## SnSi5C6 in Cm, #8, (001) biaxial strain, ε = -1.2%
PBEsol results
mean electron effective mass: 0.37 electron masses

## LiGe3P3 in Pmc21
LDA results
mean electron effective mass: 0.38 electron masses

## LaBiAl2O6 (lanthanum bismuth aluminum oxide) in Fm-3m, #225
RPBE results
mean electron effective mass: 0.26 electron masses

## Sc2InGaO6 (scandium indium gallium oxide) in P-3m1, #164
vdW-DF-C09 results
mean electron effective mass: 0.28 electron masses

## rhombohedral KNbO3, (0001) biaxial strain, ε = +2%
LDA results
mean electron effective mass: 0.64 electron masses

## PdSe2 (palladium selenide), freestanding sheet
r²SCAN results
mean electron effective mass: 0.71 electron masses

## SnPt2S2Te3Se, freestanding sheet, uniaxially strained by +2.4% along a shortest lattice vector
PBEsol results
remark: doubtful
mean electron effective mass: 0.95 electron masses

## InAlN2 (indium aluminum nitride) in Cm, #8
revTPSS results
mean electron effective mass: 0.15 electron masses

## Li2Co3TaO8 (lithium cobalt tantalum oxide) in R-3m, #166, +1% uniaxial strain parallel to [0001]
PBE results
mean electron effective mass: 1.06 electron masses

## HfCl4 (hafnium chloride) in P2/c, #13
PBE+D3(BJ) results
mean electron effective mass: 2.74 electron masses

## sphalerite ZnTe, (001) in-plane biaxial strain of +3.6%, no out-of-plane cell relaxation
PBE results
mean electron effective mass: 0.06 electron masses
measured: unstrained ZnTe (F-43m): electron mass = 0.13 m_e

## Sn3N4 in I-43d
WC results
remark: doubtful: the gap is so narrow that the bands may be inverted
mean electron effective mass: 0.09 electron masses

## HfTiS4 (hafnium titanium sulfide) in P21/m, #11
PBE results
mean electron effective mass: 0.47 electron masses

## HfGeSiO6 in P2, #3
r²SCAN results
mean electron effective mass: 0.61 electron masses

## ZrTiO4 (zirconium titanium oxide) in Cmmm, #65, +1.5% uniaxial strain parallel to [010]
PBEsol results
remark: doubtful
mean electron effective mass: 0.93 electron masses

## Cs2PdC2 in P-3m1
PBEsol+SOC results
mean electron effective mass: 0.44 electron masses

## KLiNb2O6 (potassium lithium niobium oxide) in R3m, #160, (0001) biaxial strain, ε = -1.6%
r²SCAN results
mean electron effective mass: 2.04 electron masses

## Cd2MnZnTe4 (cadmium manganese zinc telluride) in Cm, #8
PBE results
mean electron effective mass: 1.19 electron masses

## Cs3FBr2 in P-6m2, #187
LDA results
mean electron effective mass: 0.39 electron masses

## SiGe in I-4m2, -1.6% biaxial strain in the (001) plane
GLLB-SC results
mean electron effective mass: 0.27 electron masses

## Ba3SrNb2O9 (barium strontium niobium oxide) in P63/mmc, #194
PBEsol results
remark: doubtful
mean electron effective mass: 1.56 electron masses

## PbSnSSe in Amm2, #38, -1% uniaxial strain parallel to [100]
LDA results
mean electron effective mass: 0.20 electron masses

## cubic BaTiO3 in Pm-3m, #221, +1.5% uniaxial strain parallel to [110]
vdW-DF-C09 results
mean electron effective mass: 0.56 electron masses
measured: BaTiO3 (P4mm): electron mass = 6.5 m_e (n-type)

## Cs2NaAuCl6 (cesium sodium gold chloride) in I4/mmm, #139, (110) in-plane biaxial strain of +2.4%, no out-of-plane cell relaxation
PBE results
mean electron effective mass: 2.08 electron masses